Calculated properties

[DFT-r2SCAN] La2Rh in Pnma, No. 62: volume per atom = 28 Å³/atom
[DFT-r2SCAN] Hf5VSi4 in P4/m: volume per atom = 17 Å³/atom
[r2SCAN+U] K4Ni3O6 in P1, No. 1: volume per atom = 16 Å³/atom
[DFT-r2SCAN] cubic pyrochlore calcium pyrotantalate: volume per atom = 13 Å³/atom [experiment: volume = 12.67 Å³/atom (diffraction)]
[HSE06+D3] Ga2MgS2Se2 in R-3m, No. 166: volume per atom = 22 Å³/atom
[r2SCAN+rVV10] Bi2SiZn in P-4m2, No. 115: volume per atom = 30 Å³/atom
[DFT-r2SCAN] tolovkite (IrSSb) in P213, No. 198: volume per atom = 19 Å³/atom [experiment: IrSSb (Pca21): volume = 18.23 Å³/atom (diffraction)]
[DFT-r2SCAN] NbPtSi in Pnma, No. 62: volume per atom = 15 Å³/atom [experiment: volume = 15.00 Å³/atom (diffraction)]
[DFT-r2SCAN] SrI4 in P-1: volume per atom = 45 Å³/atom
[r2SCAN+rVV10] Ga2GeMgN4 in I-42m, No. 121: volume per atom = 11 Å³/atom
[r2SCAN+rVV10] Sb4As3 in R-3m: volume per atom = 27 Å³/atom
[DFT-r2SCAN] IrO4Sc in P2/c, No. 13: volume per atom = 11 Å³/atom
[r2SCAN+rVV10] BiSbSe2Te in R3m, No. 160: volume per atom = 30 Å³/atom
[DFT-r2SCAN] Ti10Ge3As3 in P-62m: volume per atom = 16 Å³/atom
[r2SCAN+rVV10] olivine-type magnesium thioaluminate: volume per atom = 19 Å³/atom [experiment: volume = 19.10 Å³/atom (diffraction)]
[DFT-HSE06] ordered PbZr0.75Ti0.25O3 in Pm, No. 6: volume per atom = 14 Å³/atom
[r2SCAN+U] Ca2NiWO6 in Fm-3m: volume per atom = 12 Å³/atom [experiment: Ca2NiWO6 (P21/c): volume = 11.50 Å³/atom (diffraction)]
[r2SCAN+rVV10] GeNi8 in I4/mmm, No. 139: volume per atom = 11 Å³/atom
[DFT-r2SCAN] La3Cu2In3 in C2/m: volume per atom = 26 Å³/atom
[DFT-r2SCAN] GaPr3Se2 in Immm, No. 71: volume per atom = 28 Å³/atom
[DFT-HSE06] scandium oxide (Sc2O3) in R-3c, No. 167: volume per atom = 12 Å³/atom [experiment: Sc2O3 (Ia-3): volume = 11.96 Å³/atom (diffraction)]
[DFT-r2SCAN] CaRh2Si2 in I4/mmm, No. 139: volume per atom = 17 Å³/atom
[r2SCAN+rVV10] CsKSe3 in Cmc21, No. 36: volume per atom = 33 Å³/atom
[DFT-r2SCAN] Bi2CaLa2 in P4/mbm, No. 127: volume per atom = 34 Å³/atom